Simulation summary

[r²SCAN+rVV10] CaPbTi2O5S [Amm2]: cell volume per atom = 14.6 Å³ per atom
[CHGNet 0.3.0 (machine-learned potential)] Au4In3Sn [Pmm2], -3.6% uniaxial strain along [001]: cell volume per atom = 22.4 Å³ per atom
[r²SCAN+D3(BJ)] cristobalite-type BPO4 [I-4], +0.75% biaxial strain in the (001) plane: cell volume per atom = 10.4 Å³ per atom [measured: unstrained BPO4 (I-4): volume = 10.38 Å³/atom (diffraction)]
[CHGNet 0.3.0+D3(BJ) (machine-learned potential)] monoclinic Nb2AsP [Pc], +1.5% strain applied along the [010] axis: cell volume per atom = 16.4 Å³ per atom
[PET-OMat-S+D3(BJ) (machine-learned potential)] rhombohedral Y2Sc3In2N7 [R3m], biaxially strained by -0.5% in the (0001) plane: cell volume per atom = 12.4 Å³ per atom
[r2SCAN] trigonal CdZn3S4 [P3m1]: cell volume per atom = 20.9 Å³ per atom
[PBE+D3(BJ)] orthorhombic Mo3ReS8 [Pmm2], biaxially strained by -1% in the (010) plane: cell volume per atom = 16.9 Å³ per atom
[PET-OMat-S+D3(BJ) (machine-learned potential)] 2H-PbI2: cell volume per atom = 41.8 Å³ per atom [measured: volume = 41.79 Å³/atom (diffraction)]
[EDIP (force field)] trigonal SiC [P3m1], +2% strain applied along the [0001] axis: cell volume per atom = 10.5 Å³ per atom [measured: unstrained SiC (R3m): volume = 10.33 Å³/atom (diffraction)]
[SevenNet-l3i5 (machine-learned potential)] hexagonal Cr2CN [P-6m2]: cell volume per atom = 8.4 Å³ per atom
[PET-OMat-S (machine-learned potential)] tetragonal VZrCN [P4/mmm]: cell volume per atom = 11.0 Å³ per atom
[PET-OMat-S (machine-learned potential)] AgCuAl2 [P4mm], -1.5% uniaxial strain along [100]: cell volume per atom = 15.3 Å³ per atom
[PET-OMAD-S+D3(BJ) (machine-learned potential)] monoclinic Ga7P4Sb3 [Cm], Cm chemical order, 57% hetero-pairs: cell volume per atom = 22.5 Å³ per atom
[PBEsol] orthorhombic TaOTe [Pmn21]: cell volume per atom = 17.6 Å³ per atom
[PET-MAD-S 1.6 (machine-learned potential)] MgCuNCl [I-4m2]: cell volume per atom = 13.4 Å³ per atom
[CHGNet 0.3.0+D3(BJ) (machine-learned potential)] monoclinic SiO2 [C2], biaxially strained by +1% in the (001) plane: cell volume per atom = 17.3 Å³ per atom [measured: unstrained SiO2 (P3221): volume = 12.56 Å³/atom (diffraction)]